Experiment gives CaFe2O4 (Pnma) a bulk modulus of 181 GPa (synchrotron powder diffraction in a diamond anvil cell). At the r2SCAN+U level, CaFe2O4 (Cmcm) shows a compression modulus of 178 GPa.
According to r²SCAN, orthorhombic Nb3PN (Cmcm) has a formation energy from the elements of -1.0 eV per atom.
At the r2SCAN+rVV10 level, tetragonal MgZnTe2 (P-4m2) shows a compression modulus of 45 GPa.
At the r2SCAN+U level, rhombohedral gadolinium nickelate (R-3c) shows a main component V_zz of the EFG tensor at Gd of 16.8 ×10²¹ V/m², a Gd-site field-gradient asymmetry parameter of 0.00, a Gd quadrupolar coupling constant C_Q (absolute value) of 517 MHz, a highest Gd NQR frequency of 259 MHz, a main component V_zz of the EFG tensor at Ni of -0.68 ×10²¹ V/m² and a Ni-site field-gradient asymmetry parameter of 0.00.
At the r²SCAN level, ZrPd2Pt (Cmcm) shows a bare conduction-electron plasma energy E_p of 3.31 eV, a minimum Drude plasma frequency over polarization directions of 2.79 eV, a lowest plasmon frequency of 22.83 eV, a solar absorptance of an opaque sample of 45 %, a visible light transmittance of a 10 nm film of 12 % and a hyperbolic bandwidth of 0.00 eV.
At the HSE06 level, monoclinic Y7ScO12 (C2/c) shows a calculated E_g of 5.5 eV.
At the r²SCAN level, monoclinic Mg2PdAu8 (C2/m) shows a real part of the dielectric function at 633 nm of -12 and an Im(ε) at 633 nm of 8.8.
At the r2SCAN+rVV10 level, trigonal Ba2CdZnO2Te2 (P3m1) shows a Bader partial charge averaged over Ba sites of 1.50 e, a Bader partial charge averaged over Cd sites of 0.71 e, a Bader partial charge averaged over Zn sites of 0.78 e, a Bader partial charge averaged over O sites of -1.36 e and a Bader partial charge averaged over Te sites of -0.88 e.
According to r²SCAN, monoclinic Sr2Mg2Zn (C2/c) has a rigidity modulus of 11.7 GPa, an elastic modulus (E) of 30.5 GPa, a Poisson's ratio of 0.30, a volumetric mass density of 3.04 g/cm^3, an incompressibility K of 25.2 GPa and a universal anisotropy index A^U of 0.91.
According to r²SCAN, BaAu2GaGe (P4/nmm) has a mean atomic volume of 23 Å³/atom.
According to r²SCAN, orthorhombic BaCuVS3 (Cmcm) has a volumetric mass density of 4.77 g/cm^3.
According to r2SCAN+U, orthorhombic CoVO4 (Cmcm) has an electron density-of-states effective mass of 2.5 m_e, a 300 K effective density of conduction-band states N_C of 9.7e+19 per cm³, an energy difference between the first and second conduction bands of 0.59 eV, a hole effective mass of 2.7 m_e, a m_dh* of 8.3 m_e and a valence band effective density of states N_v at 300 K of 6e+20 per cm³.
At the r²SCAN level, Ta2Ni3Si (R-3m) shows a DOS at E_F with SOC of 0.50 per eV per atom and a cohesive energy with SOC of 6.08 eV per atom.
At the r2SCAN+rVV10 level, monoclinic Rb3NdAc2S6 (C2/m) shows a m*_h,a of 1.4 m_e, a b-axis hole mass m_h,b of 1.4 m_e and an out-of-plane hole effective mass (⊥ ab) of 4.2 m_e.
According to r2SCAN+U, trigonal NaAgPuI6 (P312) has a formation energy from the elements of -1.0 eV per atom.
At the r2SCAN+rVV10 level, monoclinic TlBr5 (Cm) shows a mean atomic volume of 35 Å³/atom.
At the r²SCAN level, orthorhombic CoNi14Zn (Amm2) shows a site-projected magnetic moment of Co of 2.00 μ_B and a site-projected magnetic moment of Zn of -0.04 μ_B.
According to r²SCAN, La6NiIr2Pt (R3) has a plasma energy of 2.29 eV, a Fermi velocity v_F (rms) of 2.92 ×10⁵ m/s, a figure of merit ρ_0λ of 30.5 ×10⁻¹⁶ Ω m², a smallest principal plasma frequency of 2.26 eV, a maximum plasma frequency of 2.34 eV and a ρλ product along the best axis of 28.6 ×10⁻¹⁶ Ω m².
According to r2SCAN+rVV10, monoclinic RbSbS3 (P2_1) has a hole effective mass along a direction 21° from [101] of 1.2 m_e, a b-axis hole mass m_h,b of 1.5 m_e and a hole effective mass along a direction 9° from [10−1] of 3.5 m_e.
According to r²SCAN, rhombohedral Hf3Zr4TiN8 (R-3m) has a Bader partial charge averaged over Hf sites of 2.13 e, a Bader partial charge averaged over Zr sites of 1.92 e, a Bader partial charge averaged over Ti sites of 1.76 e and a Bader partial charge averaged over N sites of -1.98 e.
At the r2SCAN+rVV10 level, Tl2TiCl4F2 (C2/m) shows a m_e*[010] of 1.4 m_e, an electron effective mass along a direction 3° from [100] of 3.4 m_e and an electron effective mass in a direction tilted 3 degrees from the perpendicular to the ab plane of 16 m_e.
At the r²SCAN level, Hf2PtAl3 (P63/mmc) shows a number of electrons in occupied 5d states per Hf atom of 3.1, a mean energy of the filled hafnium 5d states measured from the Fermi level of -1.92 eV, a number of electrons in occupied 5d states per Pt atom of 8.9, a mean energy of the filled platinum 5d states measured from the Fermi level of -4.30 eV, a number of electrons in occupied 3p states per Al atom of 2.4 and a mean energy of the filled aluminum 3p states measured from the Fermi level of -3.73 eV.
According to r2SCAN + SOC, monoclinic Rb2TiCl2F4 (C2/m) has a spin splitting ΔE_VB of 0.00 meV, a valence-band spin-splitting coefficient α of 0.00 eV Å, a spin splitting of the conduction band of 0.00 meV and a spin-splitting coefficient α_CB of 0.00 eV Å.
At the r²SCAN level, orthorhombic RaScF5 (Cmcm) shows a mean atomic volume of 14 Å³/atom.
According to r²SCAN, EuGa2As2O7 (R32) has a number of electrons in occupied 2p states per O atom of 4.7 and a mean energy of the filled oxygen 2p states measured from the valence band edge of -6.41 eV.
According to r²SCAN, orthorhombic La2HfCo (Pnma) has a real part of the dielectric function at 633 nm of -6.4 and an Im(ε) at 633 nm of 24.
At the HSE06 level, K3LiPb2O6 (C2/m) shows a calculated smallest direct band-gap energy E_g,dir of 2.93 eV, a calculated fundamental gap including spin–orbit effects of 2.83 eV and a calculated smallest direct gap including spin–orbit coupling (SOC) of 2.93 eV.
According to r2SCAN+rVV10 shifted to the HSE06 gap, monoclinic Sr2PaScBi4 (P2/m) has a refractive index in the long-wavelength limit of 4.21, a high-frequency dielectric constant ε_∞ of 17.7, a refractive index n (λ = 589 nm) of 3.27, a long-wavelength birefringence of 0.556, a birefringence value (Δn) at λ = 589 nm of 0.676 and an optical absorption edge at 1 μm⁻¹ (direct transitions only) of 0.61 eV.
According to r²SCAN, triclinic TlGeBrF6 (P1) has an electron density-of-states effective mass of 0.56 m_e, a 300 K effective density of conduction-band states N_C of 1.1e+19 per cm³, a hole effective mass of 18 m_e, a m_dh* of 22 m_e, a valence band effective density of states N_v at 300 K of 2.6e+21 per cm³ and an E(VB) − E(VB−1) of 0.37 eV.
At the r²SCAN level, Sr3Ca2Rh2 (C2/m) shows a C46 of -3.8 GPa.
At the r²SCAN level, hexagonal Y3GeN2 (P6_3/mmc) shows an yttrium 4d density of states at the Fermi energy per eV per yttrium atom of 0.24, a germanium 4s density of states at the Fermi energy per eV per germanium atom of 0.010, a germanium 4p density of states at the Fermi energy per eV per germanium atom of 0.21 and a nitrogen 2p density of states at the Fermi energy per eV per nitrogen atom of 0.012.
According to r2SCAN+rVV10, rhombohedral RaThP2 (R-3m) has a mean atomic volume of 31 Å³/atom.